crystal & space group & system & functional & cell volume per atom [Å³ per atom] & expt. \\
\hline
CoPt$_3$Si$_4$ & Pm, No. 6 & - & r2SCAN meta-GGA & 14.1 & - \\
MgNSbSi & P3m1, No. 156 & - & DFT (PBEsol) & 19.6 & - \\
Br$_6$K$_2$Se & Fm-3m, No. 225 & - & r2SCAN meta-GGA & 32.1 & volume = 30.91 Å³/atom (diffraction) \\
Bi$_2$Te$_3$ & R-3m, No. 166 & - & PBE+D3(BJ) & 33.4 & volume = 33.95 Å³/atom (diffraction) \\
Pb$_3$S$_2$Se$_2$Sn & Pmmm, No. 47 & -1% uniaxial strain parallel to [100] & DFT (PBE) & 28.0 & - \\
AsIn$_2$Sb & P-4m2, No. 115 & at 4 gigapascals & AM05 & 29.9 & - \\
CuGaAsBr & I212121 & -1.5% uniaxial strain along [100] & PW91 & 25.0 & - \\
Ge$_3$Sn & P3m1, No. 156 & -0.5% uniaxial strain parallel to [0001] & MACE-MPA-0 (machine-learned potential) & 26.2 & - \\
NiAl2 & Immm & - & DFT (PBE) & 13.5 & - \\
Cd$_2$MgSe$_8$Zn$_5$ & P3m1, No. 156 & - & SevenNet-0 (machine-learned potential) & 25.6 & - \\
C$_3$NbTa$_2$ & P-3m1, No. 164 & - & rev-vdW-DF2 & 11.1 & - \\
CoFe$_9$PdPt & Pm, No. 6 & -1.6% uniaxial strain parallel to [001] & PET-OMat-S (machine-learned potential) & 12.5 & - \\